{"compound": "SrPb2SnTe4", "space_group": "P4/mmm", "method": "MACE-MPA-0 (machine-learned potential)", "cell volume per atom [Å³/atom]": 35.5}
{"compound": "La₂PtAg₃", "space_group": "Pmm2, no. 25", "method": "HISS", "cell volume per atom [Å³/atom]": 24.8}
{"compound": "Sn3Ge2SiN8", "space_group": "R3m", "system": "at 3 GPa", "method": "PBEsol", "cell volume per atom [Å³/atom]": 11.1}
{"compound": "LaAuSn", "space_group": "P6₃mc, no. 186", "method": "PBEsol", "cell volume per atom [Å³/atom]": 25.2}
{"compound": "Ti₂CdC MAX phase", "method": "PBEsol", "cell volume per atom [Å³/atom]": 14.5}
{"compound": "Rb3AuI2", "space_group": "Immm", "method": "LDA", "cell volume per atom [Å³/atom]": 42.4}
{"compound": "Tl₃BiS₄", "space_group": "I4/mmm, no. 139", "method": "PET-MAD-S 1.6 (machine-learned potential)", "cell volume per atom [Å³/atom]": 25.7}
{"compound": "NaAgPtH6", "space_group": "P312", "method": "SevenNet-0 (machine-learned potential)", "cell volume per atom [Å³/atom]": 10.9}
{"compound": "Mg2Ge3S3Se2", "space_group": "R-3m", "method": "PBEsol", "cell volume per atom [Å³/atom]": 19.7}
{"compound": "layered antiperovskite Li₇O₂Br₃", "space_group": "I4/mmm, no. 139", "method": "WC", "cell volume per atom [Å³/atom]": 14.0, "observed": "volume 14.66 Å³/atom (diffraction)"}
{"compound": "hcp ruthenium metal", "method": "GFN1-xTB (tight binding)", "cell volume per atom [Å³/atom]": 14.1, "observed": "volume 13.57 Å³/atom (diffraction)"}
{"compound": "MoNi3Zn2", "space_group": "P4/mmm", "method": "HSE06", "cell volume per atom [Å³/atom]": 12.1}
{"compound": "TeSe2", "space_group": "C2", "system": "+0.8% uniaxial strain along [010]", "method": "HSE06+D3", "cell volume per atom [Å³/atom]": 30.6}
{"compound": "La3ZnIn2", "space_group": "P4/mmm", "system": "+1.5% biaxial strain in the (001) plane", "method": "LDA", "cell volume per atom [Å³/atom]": 27.3}
{"compound": "BeCdSn₂P₄", "space_group": "I-4, no. 82", "method": "PET-OMat-S (machine-learned potential)", "cell volume per atom [Å³/atom]": 23.0}
{"compound": "fluorite-type lutetium dihydride", "space_group": "Fm-3m, no. 225", "method": "MACE-MPA-0 (machine-learned potential)", "cell volume per atom [Å³/atom]": 10.5, "observed": "volume 10.62 Å³/atom (diffraction)"}
{"compound": "Be3HgTe4", "space_group": "P-43m", "method": "GFN1-xTB (tight binding)", "cell volume per atom [Å³/atom]": 23.8}
{"compound": "Hf₂MoTiN₂", "space_group": "Amm2, no. 38", "method": "PBEsol", "cell volume per atom [Å³/atom]": 13.5}
{"compound": "TaCuGeSi", "space_group": "P4/nmm, no. 129", "method": "HSE06", "cell volume per atom [Å³/atom]": 14.5}
{"compound": "CsLiMnTe₂", "space_group": "I-4m2, no. 119", "system": "(001) in-plane biaxial strain of +0.8%", "method": "HSE06", "remark": "not the ground state", "cell volume per atom [Å³/atom]": 33.8}
{"compound": "LaAuO₂", "space_group": "R-3m, no. 166", "system": "external pressure of 8 GPa", "method": "TM", "cell volume per atom [Å³/atom]": 18.0}
{"compound": "Ba₄Sb₂O", "space_group": "I4mm, no. 107", "method": "LDA", "cell volume per atom [Å³/atom]": 34.2, "observed": "Ba4Sb2O (I4/mmm): volume 33.55 Å³/atom (diffraction)"}
{"compound": "Sc₂RuNi", "space_group": "P4/mmm, no. 123", "method": "PET-OMAD-S (machine-learned potential)", "cell volume per atom [Å³/atom]": 15.6}
{"compound": "CaIrMnSi₂", "space_group": "I-4m2, no. 119", "method": "PBEsol", "cell volume per atom [Å³/atom]": 16.1}
{"compound": "BiMoN₃", "space_group": "Cmcm, no. 63", "system": "(001) in-plane biaxial strain of -1%", "method": "HSE06", "cell volume per atom [Å³/atom]": 14.3}
{"compound": "In₃AlAs₃Sb", "space_group": "Pmm2, no. 25", "system": "external pressure of 1.5 GPa", "method": "N12-SX", "cell volume per atom [Å³/atom]": 27.7}
{"compound": "Ca6Se3O2", "space_group": "C2/m", "system": "+1% biaxial strain in the (001) plane", "method": "vdW-DF2", "cell volume per atom [Å³/atom]": 24.3}
{"compound": "ZrCo₂P₂", "space_group": "P-3m1, no. 164", "system": "external pressure of 4.5 GPa", "method": "LDA", "cell volume per atom [Å³/atom]": 13.2}
{"compound": "Ta₂AsP", "space_group": "Pmc2₁, no. 26", "method": "r2SCAN", "cell volume per atom [Å³/atom]": 17.0}
{"compound": "Mg₂Cd₂Zn₂SeS₅", "space_group": "P1, no. 1", "method": "HSE06", "cell volume per atom [Å³/atom]": 23.2}
{"compound": "Al4NP3", "space_group": "Cm", "method": "r2SCAN", "cell volume per atom [Å³/atom]": 17.5}
{"compound": "Sc₂PN", "space_group": "P4/mmm, no. 123", "method": "r2SCAN", "cell volume per atom [Å³/atom]": 15.2}